MnP-type ZrTe (space group Pnma); PBE; V/N: 24.7 Å^3/atom [experiment: volume = 24.20 Å³/atom (293 K, diffraction)]
monoclinic SnHfI₈ (space group P2, #3); PET-MAD-S 1.6+D3(BJ) (machine-learned potential); heat of formation: -0.99 eV/atom
tetragonal Ta₂SrPbO₆ (space group P4/mmm, #123); MACE-MPA-0 (machine-learned potential) (remark: without LO-TO splitting); highest optical phonon frequency at Γ: 557 1/cm
Sc2Mo4Al3C3 (space group Cmcm), -0.8% biaxial strain in the (001) plane; PBE; electronic density of states near the Fermi level (within about 0.4 eV): 0.570 states/eV per atom; strain energy per atom: 1.858 meV atom⁻¹; direction-averaged in-plane stress σip (positive for tension): -2.388 GPa
IrTe2 (space group C2/m); PBE; electronic density of states near the Fermi level (within about 0.2 eV): 0.217 states/eV per atom
TiZrHfSe₆, 2D sheet, +1.2% biaxial strain in its plane; vdW-DF-cx; valence band maximum below the vacuum level: 5.60 eV
rhombohedral Nb₂LiNaO₆ (space group R3, #146), +2.25% shear strain between [0001] and [1-100]; PBE; average electron effective mass: 1.22 mₑ
InGa4P3Sb2 (space group Cm); PBE; V/N: 25.8 Å^3/atom
monoclinic ordered Mg₀.₅Zn₀.₅O (space group Cm, #8), +1.5% biaxial strain in the (001) plane; PBEsol; d_max from O to its first coordination shell: 2.004 Å; perpendicular strain ε⊥ along the (001) normal: -1.663 %
trigonal WNbS₃Te (space group P3m1, #156); LDA; electronic density of states near the Fermi level (within about 0.2 eV): 0.712 states/eV per atom
In2GaAlO6 (space group P-6m2), +2% biaxial strain in the (11-20) plane, other dimensions held; PBEsol; lowest zone-center optical phonon frequency (negative if imaginary): 83.35 1/cm; relative permittivity εr (electronic contribution, averaged over directions): 4.395; long-wavelength refractive index n∞ averaged over polarisation directions: 2.096
orthorhombic NbTaO₅ (space group Pmc2₁, #26), -4.5% uniaxial strain along [100], other dimensions held; HSE06@PBE; calculated electronic band gap: 3.76 eV